NiNb3F18 (nickel niobium fluoride) (No. 155) was studied in r2SCAN+rVV10, where its mean atomic volume equals 12.9 A^3/atom.
Hf3BN2 (No. 71) was studied in DFT-r2SCAN, where its mean atomic volume equals 12.3 A^3/atom.
ScNbSi (scandium niobium silicide) (No. 129) was studied in DFT-r2SCAN, where its mean atomic volume equals 18.6 A^3/atom.
LiAlC (lithium aluminum carbide) (No. 62) was studied in r2SCAN+rVV10, where its mean atomic volume equals 10.0 A^3/atom.
Measurements on WS2 (P63/mmc) find a volume of 17.68 Å³/atom (diffraction). Within r2SCAN+D4, 2H-tungsten disulfide (No. 194) is found to have a mean atomic volume of 18.2 A^3/atom.
Pd3Se (palladium selenide) (No. 63) was studied in DFT-r2SCAN, where its mean atomic volume equals 16.7 A^3/atom.
AgCdAsS3 (No. 95) was studied in DFT-HSE06, where its mean atomic volume equals 21.4 A^3/atom.
Within DFT-r2SCAN, GeSi2 (No. 141) is found to have a mean atomic volume of 20.9 A^3/atom.
Within DFT-r2SCAN, Ir4Si3Sb (No. 14) is found to have a mean atomic volume of 15.4 A^3/atom.
Experiment gives PtBi2 (Pa-3) a volume of 25.08 Å³/atom (diffraction). Within r2SCAN+rVV10, platinum dibismuthide (PtBi2) (No. 139) is found to have a mean atomic volume of 24.9 A^3/atom.
Within r2SCAN+U+rVV10, Na2FeO4 (Cmcm) is found to have a mean atomic volume of 13.1 A^3/atom.
NbSbO5 (No. 14) was studied in DFT-r2SCAN, where its mean atomic volume equals 11.9 A^3/atom.
Mg2RhH6 (magnesium rhodium hydride) (No. 225) was studied in DFT-r2SCAN, where its mean atomic volume equals 7.9 A^3/atom.
In experiments on Ti3Cu3O (Fd-3m), the volume is 12.68 Å³/atom (diffraction). Within DFT-r2SCAN, Ti3Cu3O (titanium copper oxide) (No. 227) is found to have a mean atomic volume of 12.4 A^3/atom.
Within DFT-r2SCAN, Li2MgGeSe4 (No. 121) is found to have a mean atomic volume of 24.0 A^3/atom.
Ti3(BO3)4 (No. 148) was studied in r2SCAN+rVV10, where its mean atomic volume equals 9.9 A^3/atom.